{"formula": "Hg₄Cd₃STe₆", "sg": "#160", "xc": "PET-OMAD-S (machine-learned potential)", "wavenumber of the lowest-lying optical phonon at the Brillouin zone centre (negative if imaginary) [1/cm]": 12.47}
{"formula": "SnIn₂S", "sg": "#122", "xc": "WC", "ΔH_f [eV per atom]": -0.21}
{"formula": "CdHg4S2Se3", "sg": "Imm2", "xc": "PET-MAD-S 1.6 (machine-learned potential)", "wavenumber of the lowest-lying optical phonon at the Brillouin zone centre (negative if imaginary) [1/cm]": 18.98}
{"formula": "EuZnSbF", "sg": "P4/nmm", "case": "+0.75% shear strain between [001] and [100]", "xc": "PBEsol+SOC", "density of states within about 0.2 eV of the Fermi energy [states/eV per atom]": 1.267, "maximum local spin moment [μB]": 6.576, "maximum magnitude of the site-projected orbital moment [μB]": 0.206}
{"formula": "InZn₂Sc₃", "sg": "#123", "xc": "r²SCAN", "density of states within about 0.2 eV of the Fermi energy [states/eV per atom]": 0.674}
{"formula": "B₅P₂AsSb₂", "sg": "#44", "xc": "GGA-PBEsol", "hole effective mass (harmonic mean over directions) [m₀]": 0.239, "Voigt–Reuss–Hill shear modulus [GPa]": 114.0, "modulus of elasticity (Hill average) [GPa]": 266.3, "polycrystalline Poisson's ratio ν (Hill average)": 0.168, "calculated Vickers hardness (empirical relation) [GPa]": 17.22}
{"formula": "Pb₂Ni₂Sr", "sg": "#139", "xc": "vdW-DF3-opt2", "volume [Å³/atom]": 23.0}
{"formula": "CdCu₂SiS₄", "sg": "#40", "xc": "MACE-MPA-0 (machine-learned potential)", "ΔH_f [eV per atom]": -0.38}
{"formula": "AlNb₃", "sg": "#123", "xc": "GGA-PBEsol", "ΔH_f [eV per atom]": -0.16, "experimental value": "AlNb3 (Pm-3n): formation enthalpy -77 kJ/mol (powder, 298 K, Knudsen effusion vapour pressure)"}
{"formula": "MnIr2Al4", "sg": "R-3m", "xc": "r²SCAN", "ΔH_f [eV per atom]": -0.85}
{"formula": "Mo₂La₂C₃", "sg": "#12", "xc": "GGA-PBEsol", "volume [Å³/atom]": 16.0}
{"formula": "Al₂GaPAs₂", "sg": "#44", "case": "biaxially strained by -1% in the (100) plane", "xc": "GFN1-xTB (tight binding)", "E_strain [meV per atom]": 1.764, "avg. in-plane stress (+ = tension) [GPa]": -1.289}